PET-OMAD-S (machine-learned potential) gives ordered Rb0.75K0.25I in Pm-3m a bulk modulus B_0 of 11 GPa.

GGA-PBEsol predicts that calcite-type cadmium(II) carbonate has a single-crystal elastic constant C44 of 34.94 GPa, a Poisson's ratio from the Hill-averaged bulk and shear moduli of 0.347, an isotropic aggregate V_P of 5.486 km s⁻¹, a S-wave velocity of the polycrystalline material of 2.652 km s⁻¹ and a θ_D from elastic constants of 393.3 K.

HSE06@PBE gives Ba2GeO4 (dibarium germanate) in I4/mmm (on the lattice of Ba2SnO4) a calculated bandgap of 3.5 eV.

In the lab, LuNi2 (Fd-3m) shows a volume of 14.69 Å³/atom (diffraction). revPBE gives C15 LuNi2 a volume per atom of 15 Å^3/atom.

GGA-PBEsol predicts that InGa2PAs2 in I-4m2 has a volume per atom of 23 Å^3/atom.

LDA gives zinc-blende AlAs in F-43m a hole effective mass (harmonic mean over directions) of 0.240 m0.

MACE-MPA-0 (machine-learned potential) gives WTaGe2Si2 in P4mm a volume per atom of 15 Å^3/atom.

Experiment gives ZrN (Fm-3m) a plasma energy of 7.66 eV (film, 295 K, Drude-Lorentz fit to published optical spectra). r²SCAN gives rock salt zirconium mononitride in Fm-3m (+0.75% shear strain between [110] and [001]) a density of states within about 0.2 eV of the Fermi energy of 0.327 states/eV per atom, an average band velocity magnitude at E_F of 10.36 10⁵ m/s, a direction-averaged Drude plasma frequency of 8.906 eV, a bulk resistivity × MFP, directional mean of 6.632 10⁻¹⁶ Ω m², a strain energy per atom of 0.294 meV/atom and a stress in shear of 1.017 GPa.